How well do first-principles methods describe C2H8N10O4 (P21/c)?

Volume
- calculated, r2SCAN+rVV10: 8.2 Å³/atom
- lab: 8.52 Å³/atom (100 K, diffraction)